Computed values

AgAuBr₂CuI₂ (space group C2), 1/1 superlattice
functional: DFT (PBEsol)
V/N: 29 Å³ per atom

Pb₂Sr (space group P3̄m1)
functional: vdW-DF2
elastic modulus C44: 15.44 GPa
VRH Poisson's ratio: 0.304
isotropic aggregate V_P: 2.401 km s⁻¹
polycrystalline transverse sound velocity: 1.273 km s⁻¹
Debye temperature Θ_D from the average sound velocity: 124.8 K

α-IrV
functional: rev-vdW-DF2
DOS near E_F (about ±0.4 eV): 0.733 states/eV per atom

Au₂Bi₂CeLaSb₂ (space group Pmm2), 1/1 superlattice
functional: DFT (PBEsol)
V/N: 25 Å³ per atom

O₂Sc₄TiZr (space group P3̄m1), 2/2 superlattice
functional: TM
remark: doubtful: it includes the strain energy of another functional's geometry
E_f: -1.5 eV/atom

wurtzite-derived Mg2SbN3 (space group Cmc21)
functional: DFT (PBEsol)
m_e*: 0.19 m0

Al₂Cu₄NbTi (space group P4/mmm), 2/2 superlattice
functional: PBEsol+DMFT
largest long-lived d-shell local moment in the paramagnetic state: 0.463 μ_B
largest unscreened (instantaneous) d-shell local moment: 1.764 μ_B
quasiparticle mass enhancement: 1.292

BaPt2Cu2Au (space group Cccm)
functional: r2SCAN meta-GGA
DOS near E_F (about ±0.4 eV): 0.380 states/eV per atom

orthorhombic Cu₂GeSe₃ (space group Imm2)
functional: DFT (PBEsol)
V/N: 21 Å³ per atom
expt.: Cu2GeSe3 (Cc): volume 21.48 Å³/atom (293 K, diffraction)

GaIr₂Sn (space group P6̄m2)
functional: MS2
theoretical energy gap: 0.0 eV

MgAl2S4 (space group I-4)
functional: PET-OMAD-S (machine-learned potential)
E_f: -1.2 eV/atom

ZrSiO4 (space group I41/amd)
functional: HSE06+BSE
binding energy of the lowest zero-momentum exciton: 0.908 eV
energy of the lowest optically active exciton: 5.887 eV
real part of the complex refractive index at 589 nm with excitonic effects: 2.010
expt.: refractive index 1.923 (zircon, at 589.3 nm, 293 K)

Y2SeSF2 (space group P2/m), 1 + 1 superlattice
functional: PET-MAD-S 1.6 (machine-learned potential)
Voigt–Reuss–Hill shear modulus: 23.52 GPa
isotropic Young's modulus in the Voigt–Reuss–Hill (VRH) scheme: 63.31 GPa
VRH Poisson's ratio: 0.346
isotropic aggregate V_P: 4.734 km s⁻¹
polycrystalline transverse sound velocity: 2.298 km s⁻¹
Debye temperature Θ_D from the average sound velocity: 281.8 K

GaInO₈V₂ (space group P2), 1/1 superlattice
functional: r2SCAN meta-GGA
V/N: 10 Å³ per atom

Cl₄LiTl (space group C2/m)
functional: HSEsol
theoretical energy gap: 3.0 eV

half-Heusler PtSbYb
functional: SevenNet-l3i5 (machine-learned potential)
bulk elastic modulus: 83 GPa